Calculated properties

cubic bismuth stannate, +3% biaxial strain parallel to (001) | PET-OMat-S (machine-learned potential) | energy relative to the unstrained structure: 20.21 meV/atom | mean in-plane stress σ_∥ (positive = tensile): 7.439 GPa
Cs2TaNbO6 [Pmm2] | r2SCAN meta-GGA | unit cell dimension a: 3.832 Å | cell length b: 7.667 Å | c-axis lattice parameter: 6.164 Å | crystallographic density D_x: 5.829 g/cm^3 | mean nearest-neighbor separation: 2.114 Å | minimum first-shell distance around Nb: 1.778 Å
chromium molybdenum oxide CrMoO₆, two-dimensional crystal, biaxial in-plane strain ε = +0.5% | DFT (PBEsol) | average electron effective mass: 0.96 m_e
Ga2SeS [P-6m2], P-6m2 order with 0% unlike pairs | PBE+D3(BJ) | formation energy: -0.6 eV/atom
HfZr2S6 [P-3m1], +0.75% shear strain between [1-100] and [11-20] | r2SCAN+D3(BJ) | mean nearest-neighbor separation: 2.550 Å | minimum first-shell distance around S: 2.538 Å | longest S–X distance (X = first-shell neighbor): 2.562 Å
Mn-Fe-Co-Ni compound MnFeCoNi [Pmm2], -1.6% biaxial strain parallel to (001) | DFT (PBEsol) | electronic DOS in a window of about ±0.2 eV centered on the Fermi energy: 1.186 states/eV per atom | average v_F: 2.286 10⁵ m/s | spin polarisation of the electronic states near the Fermi level: 29.48 % | maximum local spin moment: 2.067 Bohr magnetons | mean in-plane stress σ_∥ (positive = tensile): -9.373 GPa
GeSi₅C₆ [P3m1], pressure: 6 GPa | HSE06@PBE | calculated electronic band gap: 2.7 eV
calcium bismuth niobium oxide Ca₂BiNbO₆ [P4/mmm] | SevenNet-l3i5 (machine-learned potential) (remark: without LO-TO splitting) | maximum zone-center phonon frequency (no LO-TO splitting): 678 cm⁻¹
stannite-type Cu₂HgSiTe₄ | r2SCAN meta-GGA | formation energy: -0.2 eV/atom
ordered W₀.₅Mo₀.₅Se₂ [P3̄m1] | rev-vdW-DF2 | crystallographic density D_x: 8.018 g/cm^3 | mean nearest-neighbor separation: 2.543 Å | unit cell dimension a: 3.303 Å | c-axis lattice parameter: 26.12 Å | average Se-site bond length (3 nearest neighbors): 2.543 Å
indium gallium nitride In₂GaN₃ [P3m1], under biaxial strain of -4.5% in the (0001) plane, other dimensions fixed | GFN1-xTB (tight binding) | energy relative to the unstrained structure: 41.74 meV/atom | mean in-plane stress σ_∥ (positive = tensile): -10.44 GPa
yttrium titanium oxide YTiO₃ [R3̄c] | SevenNet-0 (machine-learned potential) | lowest optical phonon frequency at Γ (imaginary shown as negative): -125.9 cm⁻¹
NbAl12 [Im-3] | PET-OMat-S (machine-learned potential) | formation energy: -0.1 eV/atom
fcc iron [Fm3̄m] | MACE-MPA-0 (machine-learned potential) (remark: not the ground state) | shear modulus (VRH average): 75.58 GPa | Hill Young's modulus E_H: 162.3 GPa | single-crystal elastic constant C11: 113.7 GPa | single-crystal elastic constant C12: 38.24 GPa | single-crystal elastic constant C44: 120.0 GPa [experiment: Young's modulus 120 GPa (austenite (fcc), 1185 K, dynamic technique), C11 154 GPa (γ (fcc), single crystal, 1428 K, adiabatic, approximate), C12 122 GPa (γ (fcc), single crystal, 1428 K, adiabatic, approximate), C44 77 GPa (fcc, 1428 K); Fe (Im-3m): shear modulus 81.4 GPa (polycrystal, 293 K, soft)]
scheelite-type zirconium silicate, +1% biaxial strain parallel to (100) | PET-OMAD-S (machine-learned potential) | energy relative to the unstrained structure: 2.244 meV/atom | mean in-plane stress σ_∥ (positive = tensile): 3.630 GPa
ordered Ge₀.₅Si₀.₅O₂ [P6₃mc], pressure: 20 GPa | rigid-ion Morse (force field) | V/N: 17 Å^3/atom
lead tin selenide Pb₃SnSe₄ [P4/mmm], +0.8% uniaxial strain parallel to [110] | GFN1-xTB (tight binding) | V/N: 25 Å^3/atom
ordered In₀.₇₅Ga₀.₂₅P [P4̄3m], -1.2% uniaxial strain parallel to [110] | r2SCAN+D3(BJ) | calculated electronic band gap: 1.3 eV [experiment: In0.75Ga0.25P (P63mc): band gap 1.6 eV (nanostructure, 10 K, photoluminescence assigned to band-to-band emission)]
bismuth vanadium bromide BiVBr₆, two-dimensional crystal, uniaxial strain of +3% parallel to the shortest primitive vector | HSE06 hybrid DFT | maximum local spin moment: 1.925 Bohr magnetons
magnesium hafnium arsenide MgHfAs₂ [R3̄m] | DFT-LDA | formation energy: -0.8 eV/atom
Ga₃PAs₂ [P3m1] | PET-MAD-S 1.6+D3(BJ) (machine-learned potential) | formation energy: -0.5 eV/atom
ZrSiS (zirconium silicon sulfide) [P4/nmm], +1.2% biaxial strain parallel to (001) | DFT (PBEsol) | energy relative to the unstrained structure: 4.230 meV/atom | mean in-plane stress σ_∥ (positive = tensile): 3.598 GPa
ordered MoSe₁.₇₅S₀.₂₅, two-dimensional crystal, biaxial in-plane strain ε = +1% | DFT (PBEsol) (remark: doubtful) | ionization potential: 5.4 eV
Mn-Co-Pd compound Mn₂CoPd [P6̄m2] | DFT (PBE) (remark: not the ground state) | electronic DOS in a window of about ±0.2 eV centered on the Fermi energy: 0.638 states/eV per atom | average v_F: 3.698 10⁵ m/s | spin polarisation of the electronic states near the Fermi level: -16.10 % | maximum local spin moment: 3.538 Bohr magnetons | direction-averaged ω_p: 4.835 eV | Drude plasma frequency for light polarized in the basal plane: 5.057 eV